First-principles data

We ran PBEsol on Ti2Fe2Ir2AlGa (P-4m2, tetragonal) ((1,1) superlattice) and found that its enthalpy of formation is -0.75 eV per atom. We ran HSE06 on CsBaSb (P63/mmc, hexagonal) and found that its G_H is 15.15 GPa, its VRH Young's modulus is 36.92 GPa, its C11 is 43.59 GPa, its C12 is 17.18 GPa, its C13 is 11.42 GPa and its C33 is 33.01 GPa. When a sheet of Ni3GaTe2 (two layers, turned 180°, Te over Ni) is calculated with r2SCAN+rVV10, the D(E) averaged from about 0.2 eV below to about 0.2 eV above E_F is 0.580 states/eV per atom and the bilayer E_bind per unit area is 0.378 J/m². We ran HSE06 on Zn2SeS (P-4m2, tetragonal) ((2,2) superlattice) and found that its atomic volume is 21.5 Å^3/atom. We ran HSE06 on chalcopyrite CuAlSe2 (I-42d) and found that its computed band gap is 2.30 eV. Experiment gives it a band gap of 2.67 eV (295 K). We ran SCAN on MgCdTeSe (P4/mmm, tetragonal) ((1,1) superlattice) and found that its enthalpy of formation is -0.75 eV per atom. We ran MS0 on a free-standing 2D crystal of Mg2Ga2S5 (bilayer, 0° twist, S atop S) and found that its computed lowest direct band-gap energy E_dir is 2.018 eV. When Zr3Ti3Sn2 (P-6m2, hexagonal) ((1,1) superlattice) is calculated with HSE06, the D(E) averaged from about 0.4 eV below to about 0.4 eV above E_F is 0.717 states/eV per atom. We ran r2SCAN on LuKF4 (P4/mmm, tetragonal) and found that its median ħω of optical transitions is 13.92 eV. When LiSePS (Pm, monoclinic) is calculated with PET-MAD-S 1.6 (machine-learned potential), the enthalpy of formation is -0.66 eV per atom. When ZrTiGe2 (Pmma, orthorhombic) is calculated with PBEsol, the a-axis length is 7.612 Å, the b-axis length is 3.811 Å, the c-axis lattice parameter is 4.722 Å, the theoretical density is 6.895 g/cm³, the mean NN distance is 2.694 Å and the average distance d_avg from Ge to the 12 nearest atoms is 2.920 Å. When CaPtSi (P4/nmm) is calculated with PBEsol, the enthalpy of formation is -0.82 eV per atom. When Sr3NBi (P63/mmc, hexagonal) is calculated with r2SCAN, the atomic volume is 29.7 Å^3/atom. We ran vdW-DF-C09 on MgCdHg2Se4 (Pmm2, orthorhombic) (remark: doubtful: the gap is so narrow that the bands may be inverted) and found that its conduction-band effective mass is 0.03 m_0. When TaTi (P4/nmm, tetragonal) ((4,4) superlattice) is calculated with r2SCAN, the atomic volume is 17.6 Å^3/atom. When ErPdAsP (P4/nmm, tetragonal) is calculated with PBEsol, the magnetic moment per atom is 0.60 μB per atom. When Ta2Zn3Pt3 (Pmm2, orthorhombic) ((1,1) superlattice) is calculated with HISS, the computed band gap is 0.00 eV. We ran r2SCAN on TaVPd (P21/m, monoclinic) ((2,2) superlattice) and found that its D(E) averaged from about 0.4 eV below to about 0.4 eV above E_F is 0.873 states/eV per atom. When 3R-tungsten(IV) selenide is calculated with GFN1-xTB (tight binding) (remark: doubtful: it relaxed to a cell whose proportions differ from the given one's by over 8%), the atomic volume is 18.7 Å^3/atom. As measured, WSe2 (P63/mmc) has a volume of 20.15 Å³/atom (diffraction). When Ni2SnSb (Amm2, orthorhombic) is calculated with MVS, the D(E) averaged from about 0.4 eV below to about 0.4 eV above E_F is 0.462 states/eV per atom. We ran r2SCAN+D3(BJ) on vanadium(IV) selenide (R3m, rhombohedral) and found that its atomic volume is 20.3 Å^3/atom. When Ag2In2SeSTe2 (R3m, rhombohedral) ((2,2) superlattice) is calculated with LDA, the D(E) averaged from about 0.4 eV below to about 0.4 eV above E_F is 0.314 states/eV per atom. We ran PBEsol on Zr6CdIn (F4132, cubic) ((2,2) superlattice) and found that its atomic volume is 21.4 Å^3/atom. We ran r2SCAN on CoIrNiPtCu6 (P1, triclinic) ((2,2) superlattice) and found that its magnetic moment per atom is 0.21 μB per atom. When HfW2N (P4/nmm, tetragonal) is calculated with HSE06, the D(E) averaged from about 0.4 eV below to about 0.4 eV above E_F is 0.377 states/eV per atom. We ran PBEsol on 2H-gallium(III) arsenide and found that its computed band gap is 0.44 eV. When GaAs (F-43m) is measured, the band gap is 1.42 eV (300 K). When Fe2PtPdSiGe (P4mm, tetragonal) ((1,1) superlattice) is calculated with PBEsol+SOC, the D(E) averaged from about 0.4 eV below to about 0.4 eV above E_F is 0.703 states/eV per atom, the maximum site-projected spin moment is 1.853 Bohr magnetons and the maximum absolute site-resolved orbital moment m_orb is 0.048 Bohr magnetons. When CaCoAuSi2 (I-4m2, tetragonal) is calculated with LDA, the magnetic moment per atom is 0.13 μB per atom. We ran DD-RSH-CAM on LiLa2AuO2TeS (Pmm2) (1 + 1 superlattice) and found that its computed band gap is 2.25 eV. When germanium(IV) sulfide (I-42d, tetragonal) is calculated with MACE-MPA-0 (machine-learned potential), the enthalpy of formation is -0.32 eV per atom. In the lab, GeS2 (P21/c) shows a formation enthalpy of -125 kJ/mol (at 298 K, by fluorine bomb calorimetry). We ran PBEsol+D3(BJ) on SnSe2 (I-42d) and found that its conduction-band effective mass is 0.25 m_0. As measured, SnSe2 (trigonal, P-3m1) has an electron mass of 2.9 m_e (density-of-states). When CaSn2Se3 (P-3m1, trigonal) is calculated with LDA, the atomic volume is 25.7 Å^3/atom.